Simulation summary

We ran GGA-PBEsol on NaAlS2 (space group R3m) and found that its reciprocal of the direction-averaged inverse hole effective mass is 0.790 mₑ and its median optical transition energy is 6.245 eV.

When TaCoNi2 (space group Amm2) (+1.5% (001) biaxial strain) is calculated with GGA-PBEsol, the density of states within about 0.2 eV of the Fermi energy is 0.428 states/eV per atom, the E(ε) − E(0) is 7.229 meV per atom and the average in-plane stress (σxx + σyy)/2 (tensile > 0) is 6.482 GPa.

When Ni2PdCuSn4 (space group P-3m1) is calculated with SevenNet-l3i5 (machine-learned potential), the enthalpy of formation is -0.3 eV per atom.

We ran GGA-PBEsol on MoAg2Co (space group Cmcm) (at the lattice parameters of MoIr2Co) and found that its density of states within about 0.2 eV of the Fermi energy is 1.095 states/eV per atom.

When Rh3ReAs4 (space group Pm) is calculated with MACE-MPA-0 (machine-learned potential), the enthalpy of formation is -0.3 eV per atom.

We ran rVV10 on C6H8Al2O4 (space group P-1) (-1% strain applied along the [001] axis) and found that its calculated lowest direct bandgap is 3.412 eV.

We ran HSE06+D3(BJ) on Hf2NbS3Te3 (space group P3m1) and found that its calculated energy band gap is 0.0 eV.

We ran LDA on TaWN2 (space group P-6m2) (-3.6% biaxial strain in the (0001) plane, other dimensions held) and found that its density of states within about 0.2 eV of the Fermi energy is 0.345 states/eV per atom, its ⟨vF⟩ is 6.534 10⁵ m/s, its E(ε) − E(0) is 86.25 meV per atom and its average in-plane stress (σxx + σyy)/2 (tensile > 0) is -40.06 GPa.

We ran HISS on CaNi2GeSi (space group P4/nmm) and found that its bulk modulus B is 117 GPa.

When Sc3IrRhPb (space group I4/mmm) (I4/mmm ordering, 100% unlike pairs) is calculated with LAK (remark: doubtful: it includes the strain energy of another functional's geometry), the enthalpy of formation is -0.8 eV per atom.

We ran HSE on Fe2AlSi (space group P4/mmm) and found that its elastic stiffness constant C13 is 128.0 GPa, its elastic stiffness constant C33 is 444.4 GPa, its elastic stiffness constant C44 is 154.0 GPa, its Poisson's ratio (Voigt–Reuss–Hill average) is 0.227, its vL (polycrystal) is 8.329 km s⁻¹ and its transverse elastic wave velocity in the polycrystal is 4.952 km s⁻¹.

We ran vdW-DF on Co5Ag3 (space group P3m1) (FM state) and found that its net spin moment is 1.0 Bohr magnetons per atom.

When Li2ZnSiS4 (space group I-4) is calculated with GGA-PBEsol, the density is 2.566 g/cm^3, the average nearest-neighbor distance is 2.230 Å, the unit cell dimension a is 5.533 Å, the unit cell dimension c is 9.960 Å and the ⟨dNN⟩ (Li site, 4-fold coordination) is 2.421 Å.

When NaLaTi2O6 (space group P4/mmm) (biaxially strained by +2% in the (100) plane, cell otherwise fixed) is calculated with GGA-PBEsol (remark: doubtful), the electron band mass is 0.62 mₑ.

When Cu2AlBSe4 (space group Ama2) is calculated with r²SCAN, the V/N is 19 Å³/atom.

In the lab, unstrained CaMoO4 (tetragonal scheelite, I41/a) shows a band gap of 3.79 eV (powder, UV-vis diffuse reflectance). When scheelite-type CaMoO4 (under +4.5% shear between [110] and [001]) is calculated with GGA-PBEsol, the calculated lowest direct bandgap is 3.350 eV.

We ran GGA-PBEsol on Fe2WCSn (space group P4/mmm) (+1% (001) biaxial strain) and found that its strain along the (001) plane normal is -0.363 %.

We ran GGA-PBEsol on Ce2Ru2Al2C (space group C2/m) (-1.5% strain applied along the [100] axis) and found that its V/N is 18 Å³/atom.

When Ca2CrO4 (space group I4/mmm) (spins alternating (101) planes) is calculated with r²SCAN (remark: doubtful: it includes the strain energy of another functional's geometry), the E − E(FM start) is -21.89 meV per Cr atom.

In experiments on unstrained RbZn4As3 (P4/mmm), the volume is 22.52 Å³/atom (200 K, diffraction). When RbZn4As3 (space group P4/mmm) (+0.5% biaxial strain in the (001) plane) is calculated with GGA-PBEsol, the V/N is 22 Å³/atom.

We ran HSE on CaGa4O7 (space group C2/c) (under +1.5% shear between [100] and [010]) (remark: doubtful: the cell may not be fully relaxed) and found that its calculated energy band gap is 4.4 eV.

Measurements on unstrained BaTi2O5 (C2) find a band gap of 3.4 eV (single crystal, optical absorption edge). We ran evGW@r2SCAN on BaTi2O5 (space group Pnma) (+1.5% biaxial strain in the (100) plane) and found that its calculated energy band gap is 5.5 eV.

We ran HSE06+D3 on C14H24Sn2 (space group C2/m) and found that its calculated lowest direct bandgap is 5.769 eV and its reciprocal of the direction-averaged inverse hole effective mass is 2.547 mₑ.

We ran rVV10 on rock-salt TaC (space group Fm-3m) (-0.8% (001) biaxial strain) and found that its density of states within about 0.2 eV of the Fermi energy is 0.314 states/eV per atom, its ⟨vF⟩ is 9.603 10⁵ m/s, its E(ε) − E(0) is 4.175 meV per atom and its average in-plane stress (σxx + σyy)/2 (tensile > 0) is -6.854 GPa.

Experiment gives HgSe (F-43m) a volume of 28.07 Å³/atom (diffraction). When HgSe (space group R3m) is calculated with N12, the V/N is 30 Å³/atom.

We ran PET-OMat-S (machine-learned potential) on ZrNbTi2Si4 (space group Pmmm) and found that its enthalpy of formation is -0.5 eV per atom.

When YPd2Bi (space group Pm-3m) is calculated with WC (remark: doubtful: it includes the strain energy of another functional's geometry), the ΔE relative to the Fm-3m configuration is 106.8 meV per atom.

When Tl2H4AsPO8 (space group C2) is calculated with mBJ, the calculated lowest direct bandgap is 5.759 eV.

We ran PBEsol+DMFT on MnGeO2 (space group Cmc21) (+2% biaxial strain in the (010) plane, other dimensions held) and found that its calculated energy band gap is 2.6 eV.

When ZnZrPd2 (space group P6_3/mmc) is calculated with r2SCAN+SOC, the V/N is 17 Å³/atom.

We ran r2SCAN+SOC on CaPt2Au4 (space group I4/mmm) and found that its density of states within about 0.2 eV of the Fermi energy is 0.408 states/eV per atom.

We ran LDA on PbCO3 (space group Pmmn) (8 GPa) and found that its electron band mass is 1.23 mₑ.